First-principles data

We ran r2SCAN on LuNi2B2C (space group I4/mmm) and found that its density of states N(E) averaged over approximately E$_{F}$ ± 0.2 eV is 0.473 states/eV per atom, its isotropically averaged Drude plasma energy is 4.804 eV, its Drude plasma frequency for light polarized in the basal plane is 4.879 eV, its unscreened plasma frequency along c is 4.651 eV, its direction-averaged ρλ is 9.579 10⁻¹⁶ Ω m² and its product of resistivity and electron mean free path in the ab plane is 9.525 10⁻¹⁶ Ω m². Experiment gives LuNi2B2C (I4/mmm) a plasma energy of 4 eV (quoted from Bommeli et al. 1997), a plasma energy of 3.3 eV (in the basal plane, at room temperature, by infrared reflectance, on a single crystal) and a plasma energy of 4 eV (single crystal).
We ran PBE on YC6 (space group Pm-3m) (on the lattice of YB6) and found that its density of states N(E) averaged over approximately E$_{F}$ ± 0.2 eV is 0.316 states/eV per atom.
When purple plague (AuAl2) (space group Fm-3m) (at 10 GPa) is calculated with LDA (VWN), the density of states N(E) averaged over approximately E$_{F}$ ± 0.2 eV is 0.294 states/eV per atom and the avg. Fermi velocity v$_{F}$ is 10.93 10⁵ m/s.
When rutile RuO$_{2}$ (+1.5% [110] uniaxial strain) is calculated with LDA, the density of states N(E) averaged over approximately E$_{F}$ ± 0.2 eV is 0.599 states/eV per atom, the E$_{strained}$ − E$_{unstrained}$ is 2.977 meV/atom and the stress along the uniaxial loading direction (positive for tension) is 6.810 GPa.
We ran PBEsol on AlB2-type YB$_{2}$ (space group No. 191) (biaxially strained by -1.5% in the (10$\bar{1}$0) plane) and found that its density of states N(E) averaged over approximately E$_{F}$ ± 0.2 eV is 0.328 states/eV per atom, its avg. Fermi velocity v$_{F}$ is 5.926 10⁵ m/s, its isotropically averaged Drude plasma energy is 5.291 eV, its direction-averaged ρλ is 11.13 10⁻¹⁶ Ω m², its E$_{strained}$ − E$_{unstrained}$ is 7.311 meV/atom and its average of the two in-plane principal stresses (tension taken as positive) is -6.815 GPa.
We ran PBEsol on hexagonal ordered Zr$_{0.5}$Ti$_{0.5}$N (space group No. 187) and found that its density of states N(E) averaged over approximately E$_{F}$ ± 0.2 eV is 0.269 states/eV per atom, its avg. Fermi velocity v$_{F}$ is 5.343 10⁵ m/s, its isotropically averaged Drude plasma energy is 4.456 eV, its Drude plasma frequency for light polarized in the basal plane is 3.490 eV, its unscreened plasma frequency along c is 5.933 eV and its direction-averaged ρλ is 14.12 10⁻¹⁶ Ω m².
When trigonal PdTe$_{2}$ (space group No. 164) is calculated with PBE, the density of states N(E) averaged over approximately E$_{F}$ ± 0.2 eV is 0.491 states/eV per atom and the avg. Fermi velocity v$_{F}$ is 6.340 10⁵ m/s.
When tetragonal Nb$_{2}$TaRu$_{3}$ (space group No. 123) is calculated with vdW-DF-cx, the density of states N(E) averaged over approximately E$_{F}$ ± 0.2 eV is 1.001 states/eV per atom.